DFT results

Calculations on Sr3Bi2S4Te2 (R-3m) with HSE06+D3(BJ) yield a theoretical direct gap E_g,dir of 1.350 eV, an orientationally averaged effective hole mass (harmonic average) of 0.626 m0, a Hill shear modulus of 30.63 GPa, an E_VRH of 75.92 GPa, a stiffness matrix element C11 of 96.25 GPa and a stiffness matrix element C12 of 25.34 GPa. Calculations on AlB2P2As (Imm2) (+1% biaxial strain parallel to (100), zero out-of-plane strain) with DFT-HSE06 yield a theoretical direct gap E_g,dir of 0.997 eV, an energy relative to the unstrained structure of 3.154 meV atom⁻¹ and an average in-plane stress (σ_xx + σ_yy)/2 (tensile > 0) of 3.279 GPa. In the lab, unstrained MgF2 (P42/mnm) shows a band gap of 12.4 eV (reflectance). Calculations on rutile magnesium fluoride (P42/mnm) (under +4.5% shear between [001] and [110]) with GW (G₀W₀@PBE) yield a theoretical direct gap E_g,dir of 11.35 eV. Calculations on ordered LuI0.5Cl0.5Br2 (P1) with r2SCAN+rVV10 yield a theoretical direct gap E_g,dir of 3.970 eV. Calculations on AlTaO4 (P2/c) with DFT-HSE06 yield a theoretical direct gap E_g,dir of 5.473 eV. With DFT-HSE06, we obtain for PtGeS (Pca21) a theoretical direct gap E_g,dir of 1.972 eV. Calculations on ordered MgS0.2Te0.8 (R3m) with HSE03+SOC yield a theoretical direct gap E_g,dir of 2.259 eV. Experiment gives BaAl2S4 (cubic, Pa-3) a band gap of 4.1 eV. Calculations on BaAl2S4 (barium thioaluminate) (I422) with DFT-r2SCAN yield a theoretical direct gap E_g,dir of 4.273 eV. Calculations on Li2AgInCl6 (R3) with rSCAN yield a theoretical direct gap E_g,dir of 2.749 eV. Calculations on ordered Mg0.25Cd0.75S0.5Se0.5 (R3m) (ε_biax = -1% in the (0001) plane) with DFT-HSE06 yield a theoretical direct gap E_g,dir of 1.282 eV, an energy relative to the unstrained structure of 1.780 meV atom⁻¹ and an average in-plane stress (σ_xx + σ_yy)/2 (tensile > 0) of -1.373 GPa. Experimentally, MgSiN2 (Pna21) has a smallest direct gap of 6.35 eV (film, optical transmittance). With LDA (VWN), we obtain for chalcopyrite magnesium silicon nitride (uniaxial [110] strain of +4.5%) a theoretical direct gap E_g,dir of 3.572 eV. In the lab, RbIO3 (R3m) shows an optical gap of 4.0 eV (at an unstated temperature). With DFT-r2SCAN, we obtain for RbIO3 (rubidium iodate) (Pmn21) a theoretical direct gap E_g,dir of 3.054 eV.